inverse Heusler Mn2CoAl (F-43m): calculated and measured properties

### Net moment
| source | value | notes |
|---|---|---|
| lab | 0.482 μB/atom | on a polycrystal |
| lab | 0.5 μB | saturation moment per atom, polycrystal, 5 K, SQUID magnetometry |
| lab | 0.4825 μB | saturation moment per atom, polycrystal, spontaneous magnetisation from isotherms at 2 K up to 10 T |
| lab | 0.4875 μB | saturation moment per atom, polycrystal, 5 K, SQUID |
| TASK | 2 μB/atom | calculated |
| r2SCAN meta-GGA | 2 μB/atom | calculated |
| MVS | 2 μB/atom | calculated |
| r²SCAN+rVV10 | 2.008 μB/atom | calculated |
| SCAN | 1.97 μB/atom | calculated |